Simulation summary

- rhombohedral Al6Gd2RhSi4 [R-3m]: DFT (r2SCAN) (remark: the magnetic order is undecided) magnetization M 1.10 μB per atom
- chalcopyrite CdP2Sn: Boltzmann equation in r2SCAN r2SCAN BTE coherent share of κ_lat at 300 K 0.60 %, κ_L anisotropy (max/min) at 300 K from the r²SCAN phonon BTE 1.04, lattice thermal conductivity along the least conductive direction at 300 K (BTE, r2SCAN) 16.93 W/m·K, mean relative spectral width of the phonon modes at 300 K from Boltzmann transport theory at the r²SCAN level 0.48 %, mean phonon thermal conductivity at 300 K calculated with the r2SCAN functional 17.17 W/m·K [observed: thermal conductivity 14 W/(m K) (chalcopyrite, 300 K)]
- BaDy2O4 [Pnma]: Boltzmann equation in r2SCAN wave-like tunneling fraction of the lattice thermal conductivity at 300 K calculated with r2SCAN 6.76 %, κ_L anisotropy (max/min) at 300 K from the r²SCAN phonon BTE 2.37, lattice thermal conductivity along the least conductive direction at 300 K (BTE, r2SCAN) 3.87 W/m·K, mean fractional phonon linewidth ⟨Γ/ω⟩ at T = 300 K from r²SCAN 2.3 %, r2SCAN BTE lattice thermal conductivity at 300 K, averaged over x, y and z 5.79 W/m·K
- trigonal LuO4Y(01-12) surface [P3m1]: r2SCAN+rVV10 (remark: may be polar) specific surface energy 1.21 J/m²
- YCoGa3Ge [I4mm]: anisotropic Eliashberg theory in r2SCAN r2SCAN superconducting critical temperature from the anisotropic Eliashberg equations 0.0 K
- tetragonal Fe4Pt [I4/m]: DFT (r2SCAN) density 11.01 g/cm³, E_compound − E_competing phases 5 meV/atom, cohesive energy (E_coh) 5.04 eV atom⁻¹, N(E_F) 0.53 per eV per atom
- Ti4O [Pmmm]: DFT (r2SCAN) ξ_0 (clean limit, r2SCAN) 840 nm, London magnetic penetration depth of the defect-free crystal from r2SCAN 77 nm, r2SCAN-calculated λ × mean-squared phonon energy 335 meV², Allen-Dynes logarithmic average frequency ω_ln calculated with the r2SCAN functional 26.5 meV
- rhombohedral As3CsO12Zr2 [R-3c]: hybrid DFT (HSE06) calculated smallest direct band-gap energy E_g,dir 6.65 eV, density 4.09 g/cm³, E_compound − E_competing phases -42 meV/atom
- rhombohedral LiO6TaTe [R3]: r2SCAN+rVV10 with independent particles and HSE06's gap, at long wavelengths static birefringence Δn (IPA) 0.014, static refractive index in the independent-particle approximation 2.02
- orpiment (As2S3): r2SCAN+rVV10 density 3.46 g/cm³, E_compound − E_competing phases -27 meV/atom, cohesive energy (E_coh) 3.24 eV atom⁻¹ [observed: density 3.49 g/cm³ (auripigment (orpiment)); As2S3 (phase not stated): cohesive energy 3.32 eV per atom (heats of formation)]
- monoclinic C2NY6 [C2/m]: r2SCAN+rVV10 magnetization M 0.11 μB per atom
- PrNiP [P63/mmc]: DFT (r2SCAN) atomic volume 18.6 Å^3/atom
- alpha-Hg [R-3m]: vdW-DF-cx atomic volume 24.2 Å^3/atom [observed: volume 23.35 Å³/atom (diffraction)]
- tetragonal C5Y3(111) surface [P4/mmm]: DFT (r2SCAN) specific surface energy 1.11 J/m²
- cubic Au3Sb4Y3 [I-43d]: AMSET without the carriers' screening of phonons (r2SCAN's bands fitted to HSE06's, with spin-orbit coupling) relative contribution of polar optical phonons to electron scattering in the pure crystal at 600 K 94 %, AMSET n-type PF_best/PF_worst at 600 K and the optimal doping for the best axis 1.0, (S²σ)_max along the best-performing axis (n-type, T = 600 K, AMSET) 65.2 μW/(cm K²), n-type electrical conductivity from AMSET at a carrier density of 10¹⁹ cm⁻³ and T = 600 K 212 S/cm, AMSET-calculated mobility at 600 K for an electron concentration of 10¹⁹ cm⁻³ 133 cm² V⁻¹ s⁻¹
- alpha-Ti [P63/mmc]: DFT (r2SCAN) atomic volume 17.3 Å^3/atom [observed: volume 17.66 Å³/atom (diffraction)]
- CoPd [Cmcm]: DFT (r2SCAN) density 10.46 g/cm³, E_compound − E_competing phases 50 meV/atom, cohesive energy (E_coh) 4.38 eV atom⁻¹, N(E_F) 0.59 per eV per atom
- trigonal BaMgO8Si2Sr2 [P-3m1]: hybrid DFT (HSE06) calculated band gap E_g 6.74 eV
- monoclinic Gd2O5Si [C2/c]: hybrid DFT (HSE06) calculated smallest direct band-gap energy E_g,dir 6.30 eV [observed: Gd2O5Si (P21/c): band gap 5.95 eV]
- monoclinic Ca3SSe2 [Cc], temperature: 300: hybrid DFT (HSE06) lattice contribution to the thermal conductivity at 300 K, maximum over all directions (Boltzmann transport, HSE06) 4.13 W/m·K, orientation-averaged phonon thermal conductivity at 300 K excluding phonon-isotope scattering (BTE with the HSE06 hybrid functional) 3.96 W/m·K, fractional four-phonon scattering rate Γ_4/Γ_tot of heat-carrying phonons at 300 K from the HSE06 Boltzmann transport equation (BTE) 8.7 %, κ-weighted median phonon MFP (HSE06, BTE, 300 K) 26.0 nm, phonon thermal conductivity along a at 300 K from the BTE with HSE06 force constants 4.00 W/m·K, κ_L along b at 300 K (BTE, HSE06) 3.58 W/m·K
- tetragonal BaGaNdO4 [I4mm]: an optimally tuned hybrid (remark: 4f levels left out) calculated band gap E_g 5.19 eV
- orthorhombic IO4Pr3 [Cmcm]: DFT (r2SCAN) low-frequency dielectric constant 12.0
- monoclinic CaO3Te [P21]: r2SCAN+rVV10 calculated smallest direct band-gap energy E_g,dir 3.28 eV
- rhombohedral Bi2FeGaO6 [R3], double counting: following, bands: pbesol, kelvin: 600, wavelength: 633: PBEsol+DMFT at 600 K with no U on the anions, paramagnetic, at long wavelengths long-wavelength index of refraction from dynamical mean-field theory 2.501